As measured, SnO2 (Pbcn) has a band gap of 3.74 eV (film, optical transmission). PBE predicts that alpha-PbO2-type SnO₂ (No. 60) has a calculated minimum direct band gap of 1.160 eV.
rSCAN gives TiSiO₄ (No. 4) (remark: doubtful) a hole conductivity effective mass (directional harmonic mean) of 1.795 m₀.
LDA gives ordered In₀.₅Al₀.₅Sb (No. 115) (-1.5% biaxial strain in the (001) plane) a mean atomic volume of 30.7 Å³/atom.
LDA gives Mg3Zn2O5 (R-3m) a calculated energy gap of 2.87 eV.